- Sn3Se4 (C2/m, No. 12): r2SCAN min. Se–1NN distance 2.773 Å, longest Se–neighbour distance in the first coordination sphere 3.027 Å
- CaF2-type PtAl2: HSE12s density of states within about 0.2 eV of the Fermi energy 0.331 states/eV per atom, Fermi velocity averaged over the Fermi surface 11.93 10⁵ m/s
- octafluoronaphthalene (C10F8), uniaxially strained by +2.4% along [010]: rVV10 cell volume per atom 12.0 Å^3/atom [lab value: unstrained C10F8 (P21/c): volume 11.76 Å³/atom (100 K, diffraction)]
- CaMg2Co (Cmcm, No. 63): r2SCAN density of states within about 0.2 eV of the Fermi energy 0.657 states/eV per atom
- CaCoNi3O8 (R-3m, No. 166): rev-vdW-DF2 net magnetic moment μ 0.07 μB per atom
- UNi2Al3 (P6/mmm, No. 191): MACE-MPA-0 (machine-learned potential) (remark: not the ground state) enthalpy of formation -0.42 eV/atom
- Ti4RuAu (P4/mmm, No. 123): PBEsol cell volume per atom 15.7 Å^3/atom
- Ni7AuAl4 (Pm, No. 6): r2SCAN enthalpy of formation -0.46 eV/atom
- La2Fe17 (R-3m, No. 166): PBEsol calculated bandgap energy 0.00 eV
- NaCaLaBr6 (P3, No. 143): r2SCAN cell volume per atom 28.2 Å^3/atom
- SrPt2B2 (Fddd, No. 70): r2SCAN cell volume per atom 16.1 Å^3/atom
- PbI2, ultrathin sheet, +1% in-plane biaxial strain: rSCAN ionization potential (IP) 6.78 eV
- PdAl3Bi3 (I4mm, No. 107): PET-MAD-S 1.6 (machine-learned potential) frequency of the lowest Γ-point optical mode (negative values denote imaginary frequencies) -28.51 cm^-1
- Ru4Ni5 (I4/mmm, No. 139): HSE06 (remark: without LO-TO splitting) highest Γ-point phonon frequency 275 cm^-1
- ZnTiGa2 (P4/mmm): r2SCAN density of states within about 0.2 eV of the Fermi energy 0.258 states/eV per atom, Fermi velocity averaged over the Fermi surface 7.317 10⁵ m/s, shear modulus (VRH average) 75.36 GPa, VRH Young's modulus 186.1 GPa, elastic stiffness coefficient c11 217.7 GPa, elastic stiffness coefficient c12 63.84 GPa
- ordered Hf0.5Zr0.5S1.25Te0.75 (Pm, No. 6): LDA density of states within about 0.4 eV of the Fermi energy 0.188 states/eV per atom
- CaV2O4 (Cmcm, No. 63): PBEsol (remark: not the ground state; doubtful: the cells may be in different spin or electronic states, so their differences needn't come from the stated change) shear modulus (VRH average) 118.0 GPa, VRH Young's modulus 299.3 GPa
- Tl2NiCl5 (I4mm, No. 107): PBEsol K_0 18 GPa
- PbCdTeSe (P4/mmm): PBEsol+D3(BJ) cell volume per atom 27.0 Å^3/atom
- Al4CO4 (Cmc2_1, No. 36), (001)-plane biaxial strain: +2%: PET-OMat-S (machine-learned potential) strain energy per atom 7.179 meV atom⁻¹, average in-plane stress (tensile positive) 4.465 GPa
- FeCoPd4Mn10 (C2/m, No. 12): r2SCAN (remark: doubtful: it relaxed to a cell whose proportions differ from the given one's by over 8%) density of states within about 0.4 eV of the Fermi energy 0.607 states/eV per atom, DOS spin polarization near E_F -9.16 %, largest local magnetic moment (spin contribution) 3.874 μB
- Ru2CuAl6 (C2/m, No. 12), atomic ordering with Immm symmetry: MACE-MPA-0 (machine-learned potential) cell volume per atom 16.6 Å^3/atom
- Ta2Pt (I4/mmm, No. 139): PBEsol elastic stiffness coefficient c44 84.30 GPa
- Ta6W5Co (Immm): PBEsol frequency of the lowest Γ-point optical mode (negative values denote imaginary frequencies) 110.8 cm^-1